Computed values

Crystal	Space group	Case	Functional	Result	experiment
AgNaSe	P4/nmm	(001)-plane biaxial strain: -0.75%	DFT-LDA	unit-cell edge length a 4.100 Å; unit-cell edge length c 7.143 Å; density ρ 5.804 g cm⁻³; mean distance to the closest neighbouring atom 2.788 Å; minimum first-shell coordination distance d_min of Ag 2.727 Å; largest Ag–ligand distance in the first coordination shell 3.183 Å	-
TiPdHf	Pnma	external pressure of 10 GPa	GGA-PBE	unit-cell edge length a 6.195 Å; b lattice parameter 4.351 Å; unit-cell edge length c 7.706 Å; density ρ 10.64 g cm⁻³; mean distance to the closest neighbouring atom 2.577 Å; average distance from the Ti site to its 9 nearest neighbors 2.830 Å	-
zinc-blende GaN	F-43m	+3% uniaxial strain along [111]	GGA-PBE	unit-cell edge length a 4.582 Å; density ρ 5.787 g cm⁻³; mean distance to the closest neighbouring atom 1.976 Å; minimum first-shell coordination distance d_min of Ga 1.976 Å; largest Ga–ligand distance in the first coordination shell 2.008 Å; mean transverse strain ε_trans -0.449 %	unstrained GaN (cubic, F-43m): a = 4.5 Å; unstrained GaN (zincblende, F-43m): density = 6.095 g/cm³
kyanite (Al2SiO5)	-	uniaxially strained by +1% along [001]	GGA-PBE	unit-cell edge length a 5.621 Å; b lattice parameter 7.196 Å; unit-cell edge length c 8.014 Å; density ρ 3.529 g cm⁻³; mean distance to the closest neighbouring atom 1.737 Å; minimum first-shell coordination distance d_min of O 1.638 Å	Al2SiO5 (P-1): a = 7.12, b = 7.848, c = 5.574 Å (single crystal, single-crystal X-ray diffraction, on the paper's own axes); unstrained Al2SiO5 (kyanite, P-1): density = 3.664 g/cm³ (from X-ray cell)